trigonal kalsilite (AlKO4Si), (0001) in-plane biaxial strain of -1% / AM05 / electron effective mass m* 0.48 mₑ
Ta-Mo compound TaMo2 (P-3m1, trigonal) / MACE-MPA-0 (machine-learned potential) / V/N 16.4 Å³/atom
hafnium titanium molybdenum nitride Hf3Ti2MoN6 (Pm, monoclinic), (010) in-plane biaxial strain of -1.6% / optB88-vdW / DOS within ~0.4 eV of EF 0.393 states/eV per atom
ordered Ga0.2Al0.8P (R3m, rhombohedral), (0001) in-plane biaxial strain of +1% / GFN1-xTB (tight binding) / E_strain 1.948 meV/atom / mean in-plane stress σ∥ (positive = tensile) 1.440 GPa
potassium tin phosphide KSn3P3 (Pnma, orthorhombic) / PET-MAD-S 1.6 (machine-learned potential) / E_f -0.27 eV/atom
Al3P2As (P3m1), +1% uniaxial strain along [0001], other dimensions held / HSE06@PBE / calculated smallest direct gap 3.232 eV
AsRu2Te (Pmm2, orthorhombic) / DFT (PBEsol) (remark: doubtful: it includes the strain energy of another functional's geometry) / E_f 0.10 eV/atom
M'-YTaO4 (P2/c), -1.2% biaxial strain in the (010) plane / PET-OMAD-S (machine-learned potential) / V/N 12.0 Å³/atom; vs experiment: unstrained YTaO4 (P2/c): volume = 12.21 Å³/atom (diffraction)
gallium phosphide GaP (F-43m, cubic), cell parameters taken from InP / DFT-LDA (remark: without LO-TO splitting) / highest optical phonon frequency at Γ 284 cm^-1; vs experiment: unstrained GaP (zinc blende, F-43m): highest zone-centre phonon = 367 cm⁻¹ (Raman spectroscopy)
AlAsBN (Pmm2, orthorhombic), pressure: 12 GPa / DFT-LDA / DOS within ~0.2 eV of EF 0.176 states/eV per atom / mean Fermi speed 8.658 10⁵ m/s
beta-SbO2 (C2/c), +0.8% uniaxial strain along [001] / DFT (PBEsol) / calculated band-gap energy 2.19 eV; vs experiment: unstrained SbO2 (phase not stated): optical gap = 2.95 eV (UV spectroscopy)
Fe-Co-Ni compound Fe5Co4Ni (P4/mmm, tetragonal), cell parameters taken from Fe5Co4Pt / DFT (PBEsol) / DOS within ~0.2 eV of EF 0.890 states/eV per atom / near-EF spin polarization -64.00 % / largest atomic spin magnetic moment 2.754 Bohr magnetons
face-centered cubic Al / TPSS / DOS(EF) 0.411 states/eV per atom / mean Fermi speed 14.14 10⁵ m/s / isotropic shear modulus μ (Hill approximation) 34.66 GPa / Hill Young's modulus EH 91.80 GPa / C11 125.5 GPa / C12 67.81 GPa; vs experiment: shear modulus = 25 GPa, Young's modulus = 70 GPa (bulk), C11 = 108.2 GPa (fcc, single crystal, 298 K), C12 = 61.3 GPa (fcc)
TiP-type PZr / DFT-LDA / DOS within ~0.2 eV of EF 0.269 states/eV per atom
ZrGa3 (I4/mmm) / DFT (PBEsol) / E_f -0.54 eV/atom
cubic AlLaO3 / MACE-MPA-0 (machine-learned potential) (remark: without LO-TO splitting) / highest optical phonon frequency at Γ 623 cm^-1
sodium iron vanadium fluoride Na2FeVF7 (Ima2, orthorhombic) / DFT (r2SCAN) / calculated k-mesh bandgap (can be wider than the actual bandgap, values under 0.1 eV given as 0) 0.10 eV
ordered W0.375Mo0.625N (P3m1, trigonal), +2.4% axial strain along [0001] at fixed cross-section / DFT (r2SCAN) (remark: doubtful) / E_strain 12.92 meV/atom
ordered Hf0.5Zr0.5O2 (P21, monoclinic), (010) in-plane biaxial strain of +1.5% / MACE-MPA-0 (machine-learned potential) / E_strain 6.598 meV/atom / mean in-plane stress σ∥ (positive = tensile) 5.845 GPa
ScSn3Si4 (Pm-3m), on the lattice of ScSn3As4 / DFT (PBE) / calculated band-gap energy 0.00 eV
ordered Hf0.25Zr0.5Ti0.25Se2 (P-4m2, tetragonal) / DFT (PBE) (remark: without LO-TO splitting) / highest optical phonon frequency at Γ 230 cm^-1
Ba2H3Hf2N3 (P-4m2, tetragonal) / PET-MAD-S 1.6 (machine-learned potential) / E_f -1.11 eV/atom
ordered In0.375Ga0.25Al0.375P (Cm, monoclinic) / DFT (PBEsol) (remark: doubtful) / electron effective mass m* 0.37 mₑ
AsBiK2S6Sn (P3, trigonal) / DFT-LDA / V/N 25.2 Å³/atom